DFT results

Calculations on a (100)-oriented Ge$_{2}$Si surface (space group Imma) (hydrogen-terminated film, 4.0 Å thick) with revPBE (remark: doubtful: it includes the strain energy of another functional's geometry) yield a γ (relative to bulk and molecular H$_{2}$) of 0.282 J/m^2.
With HSE06@PBE, we obtain for a (110)-oriented R-Nb$_{2}$O$_{5}$ surface (t$_{film}$ = 7.3 Å) an electron affinity (EA) of 3.4 eV. As measured, Nb2O5 (phase not stated) has an electron affinity of 4.25 eV (from conduction band minimum versus vacuum).
Calculations on a neutral vacancy on the C sublattice (VC) in alpha-cristobalite-like CO$_{2}$ (space group P4$_{1}$2$_{1}$2) (24-atom supercell, O-rich conditions) with DFT-PBEsol yield an E$_{form}$ of 5.1 eV.
Calculations on substitutional In on the Cd site (InCd) (site 6 of 6) in Cd$_{6}$S$_{3}$SeTe$_{2}$ (space group P3m1) (1 of 18 replaced) with DFT-PBEsol yield a unit-cell parameter a of 4.321 angstrom and a lattice volume change on a per-atom basis of 1.038 %.
Calculations on the (001) surface of Na3SbS4 (space group I-43m) (17.8 Å film) with DFT-r2SCAN yield an electron affinity (EA) of 4.0 eV.
Calculations on a (10$\bar{1}$0)-oriented ordered Hg$_{0.5}$Cd$_{0.5}$S surface (space group P6$_{3}$mc) (t$_{film}$ = 10.8 Å) with DFT-PBEsol yield a calculated E$_{g}$^dir of 0.656 eV.
With DFT-PBE, we obtain for a (11$\bar{2}$0)-oriented AsCdIZn surface (space group R3m) (t$_{film}$ = 4.4 Å) an ionization energy of 5.6 eV.
With DFT-PBE, we obtain for SSiZr (space group P4/nmm) a formation energy from the elements of -1.2 eV atom⁻¹.
With PET-OMat-S (machine-learned potential), we obtain for a (11$\bar{2}$0)-oriented NiAs-type AlAs surface (t$_{film}$ = 3.7 Å) an E$_{surf}$ of 0.1 J/m^2.
With DFT-PBEsol, we obtain for a neutral N vacancy (next to 4 Hf and 2 Ti) in TiHfCN (space group I-4m2) (32-atom cell, from the pure elements) an E$_{form}$ of 3.7 eV.
With DFT-PBE, we obtain for a (001) film of W2MoSi6 (about 10 Å thick ({100} on the underlying tetragonal axes), with Nb for the outermost W) a WF of 4.7 eV.
Calculations on ordered Na$_{0.5}$Li$_{0.5}$Ta$_{0.5}$Nb$_{0.5}$O$_{3}$ (space group R3) with DFT-PBEsol yield a transverse elastic wave velocity in the polycrystal of 3.461 km/s and a Debye characteristic temperature from elastic data of 509.5 K.
Calculations on Al$_{5}$BN$_{6}$ (space group R3) with DFT-r2SCAN yield a calculated largest energy gap near the Fermi level of 5.021 eV and a calculated electronic gap between occupied and empty levels of 5.021 eV.
With PET-OMat-S (machine-learned potential), we obtain for a (010)-oriented AgAlSeTe surface (space group Cc) (t$_{film}$ = 4.4 Å) an E$_{surf}$ of 0.2 J/m^2.
Calculations on ordered AgI$_{0.75}$Br$_{0.25}$ (space group Pm$\bar{3}$m) with GFN1-xTB (tight binding) yield a transverse elastic wave velocity in the polycrystal of 1.512 km/s and a Debye characteristic temperature from elastic data of 167.4 K.
Calculations on a two-dimensional (2D) nanosheet of InS (space group P$\bar{6}$m2) (4 monolayers) with DFT (LDA) yield a calculated E$_{g}$^dir of 0.869 eV. Experiment gives bulk InS (orthorhombic, Pnnm) a smallest direct gap of 2.58 eV (single crystal, 10 K, optical absorption).